Calculated properties

At the r²SCAN level, a Sr substitutional on Mg (2-fold site) in monoclinic magnesium boride (MgB7) (C2/m, monoclinic) (1-in-8 replacement) shows a substitutional energy of -0.97 eV.

At the r2SCANh level, Fe substituting for In in beta-InSe (P63/mmc) (1 in 16) shows a calculated max. energy gap near EF of 0.937 eV, a calculated E_gap (HOMO-LUMO) of 0.937 eV, a net μ_spin per cell of 5 Bohr magnetons and a highest spin moment of any atom of 3.749 Bohr magnetons. Measurements on InSe (P63/mmc) find a band gap of 1.34 eV (as the energy of the lowest free exciton, at 17 K, by optical absorption, on a single crystal).

At the r2SCAN+rVV10+SOC level, Ga7P6As (Cm) shows a calculated max. energy gap near EF of 1.685 eV and a calculated E_gap (HOMO-LUMO) of 1.685 eV.

According to MACE-MPA-0 (machine-learned potential), a P substitutional on As (next to 2 Al and 2 B) in tetragonal AlAs2B (P-4m2, tetragonal) (1-in-16 replacement) has a substitutional energy of -0.42 eV.

According to HSE12s, a sheet of trigonal ordered InTe0.5Se0.5 (P-3m1, trigonal) (1L) (remark: doubtful) has an E_vac − E_CBM of 3.95 eV.

According to PBEsol, Ba2SiSe3S (P21) has a volume of 28.6 Å³/atom.

According to PBEsol, a neutral missing In atom in cubic Ni-Au-In compound Ni4AuIn (F-43m, cubic) (periodic cell with 24 atoms) (remark: not the ground state; doubtful) has a density of states within about 0.4 eV of the Fermi energy of 1.211 states/eV per atom.

According to SCAN+rVV10, a (101)-oriented surface of tetragonal Ir-Pt-Sn compound IrPtSn4 (P4/mmm, tetragonal) (7.4 Å thin film) has a density of states within about 0.2 eV of the Fermi energy of 0.324 states/eV per atom.

According to AM05, a (11-20)-oriented surface of trigonal Ba-La-Co compound BaLa2Co (P-3m1, trigonal) (10.1 Å thin film) has a calculated bandgap of 0.00 eV.

At the HSE06 level, an Au substitutional on P in orthorhombic Mg2N3P (Cmc21, orthorhombic) (25% Au doping) shows a calculated max. energy gap near EF of 2.338 eV, a calculated E_gap (HOMO-LUMO) of 1.313 eV, a net μ_spin per cell of 2 Bohr magnetons and a highest spin moment of any atom of 0.475 Bohr magnetons. As measured, undoped Mg2N3P (Cmc21) has a band gap of 5.0 eV (powder, diffuse reflectance).

At the HSE06 level, monoclinic magnesium iridium phosphide (MgIrP) (P21/c, monoclinic) shows a density of states within about 0.4 eV of the Fermi energy of 0.124 states/eV per atom.

At the LDA level, Al2SeSTe (Cc) shows a volume of 25.6 Å³/atom.